Calculated properties

ZnSnSe$_2$, 2D sheet
functional: PBE+D3(BJ)
remark: doubtful
IP: 6.2 eV

InAlCu$_2$Ni$_2$ (space group P3m1, No. 156), superlattice with a 2 + 2 repeat
functional: PW91
E$_f$: 0.1 eV atom⁻¹

zinc-blende GaAs
functional: HSE06@PBE
theoretical bandgap energy: 1.2 eV
lab value: band gap = 1.4 eV (300 K)

cubic AlSb
functional: PET-MAD-S 1.6 (machine-learned potential)
Vickers hardness predicted by an empirical model: 3.969 GPa
longitudinal sound velocity v$_l$ (polycrystalline): 4.536 km s⁻¹
S-wave velocity of the polycrystalline material: 2.509 km s⁻¹
Debye temperature (elastic): 269.1 K
lab value: Knoop hardness = 4 GPa, longitudinal speed of sound = 4.85 km/s (298 K), transverse speed of sound = 2.84 km/s, Debye temperature = 292 K (zincblende, 300 K)

CuNi$_2$Co (space group P3m1, No. 156)
functional: rSCAN
DOS within ~0.4 eV of E$_F$: 0.938 states/eV per atom
spin polarization ratio near the Fermi energy: -68.78 %
highest spin moment of any atom: 2.008 Bohr magnetons

Ta$_2$LuLaO$_8$ (space group C2, No. 5), superlattice with a 1 + 1 repeat
functional: PBE
mean atomic volume: 13 Å³ per atom

Zn2AsBr, 2D sheet
functional: PBE+D3
remark: doubtful: it includes the strain energy of another functional's geometry
E$_f$: -0.2 eV atom⁻¹

HCdOCl (space group P6$_3$mc, No. 186)
functional: r2SCAN
mean atomic volume: 15 Å³ per atom
lab value: volume = 14.87 Å³/atom (diffraction)

GeBi$_2$SeTe$_3$, 2D sheet, bilayer, 180° twist, Te on top of Bi
functional: rev-vdW-DF2
length of lattice vector a: 4.260 angstrom
average nearest-neighbour interatomic distance: 2.999 angstrom
thickness t measured between outermost atomic centres: 25.06 angstrom
center-to-center interlayer distance: 14.04 angstrom

NiCoFe$_2$Mn$_2$ (space group P4mm, No. 99), superlattice with a 2 + 2 repeat
functional: PBEsol
E$_f$: 0.1 eV atom⁻¹

AsSbSe$_2$Te, 2D sheet
functional: PBE+D3(BJ)
length of lattice vector a: 3.950 angstrom
average nearest-neighbour interatomic distance: 2.769 angstrom
thickness t measured between outermost atomic centres: 6.960 angstrom

SnS$_2$, 2D sheet
functional: revPBE+D3
IP: 6.7 eV

PtK$_2$SeS (space group Pmmm, No. 47), superlattice with a 1 + 1 repeat
functional: LDA
mean atomic volume: 24 Å³ per atom

VS$_2$, 2D sheet
functional: LDA
DOS within ~0.2 eV of E$_F$: 0.901 states/eV per atom
spin polarization ratio near the Fermi energy: -9.21 %
highest spin moment of any atom: 0.279 Bohr magnetons

NbTaC$_2$ (space group P$\bar{3}$m1, No. 164)
functional: PBEsol
mean atomic volume: 11 Å³ per atom

SnGeS3Se (space group P3m1), 1 + 1 superlattice
functional: optB88-vdW
E$_f$: -0.3 eV atom⁻¹

cubic BaZrO3 (space group Pm-3m)
functional: r2SCAN
theoretical density: 6.176 g/cc
average nearest-neighbour interatomic distance: 2.277 angstrom
length of lattice vector a: 4.205 angstrom
mean Zr–neighbor distance (6 nearest neighbors): 2.103 angstrom
lab value: density = 6.232 g/cm³ (perovskite type, X-ray cell volume), a = 4.19 Å

rutile WO2 (space group P42/mnm)
functional: PBE+D3(BJ)-ATM
mean atomic volume: 11 Å³ per atom
lab value: WO2 (P21/c): volume = 11.09 Å³/atom (diffraction)

ZrSnSe4 (space group C2/m)
functional: PBE+D3(BJ)
theoretical bandgap energy: 0.0 eV

ordered Sn0.5Ge0.5Se0.25S0.25Te0.5 (space group Pm, monoclinic), superlattice with 2/2 periodicity
functional: rev-vdW-DF2
mean Se–neighbor distance (3 nearest neighbors): 2.697 angstrom
mean S–neighbor distance (3 nearest neighbors): 2.581 angstrom

WS2, sheet, two layers, turned 180°, S over W
functional: PBEsol0
conduction band minimum below the vacuum level: 3.5 eV

PbSnCs$_2$Cl$_6$ (space group P4/mmm, No. 123), superlattice with a 1 + 1 repeat
functional: LDA
effective mass of electrons: 0.18 m_0

Zn$_2$AuAgCo$_4$ (space group P2$_1$/m, No. 11), superlattice with a 2 + 2 repeat
functional: PET-OMat-S (machine-learned potential)
Hill-averaged shear modulus G$_H$: 43.15 GPa
isotropic Young's modulus in the Voigt–Reuss–Hill (VRH) scheme: 117.1 GPa

CuIr (space group P4/mmm), 3 + 3 superlattice
functional: PBE
DOS within ~0.4 eV of E$_F$: 0.658 states/eV per atom
ħω_p (directional average): 6.142 eV
Drude plasma frequency for light polarized in the basal plane: 6.521 eV
Drude plasma energy ħω_p along the c axis: 5.304 eV
orientation-averaged ρλ product: 8.065 10⁻¹⁶ Ω m²
ρλ figure of merit for basal-plane transport: 7.112 10⁻¹⁶ Ω m²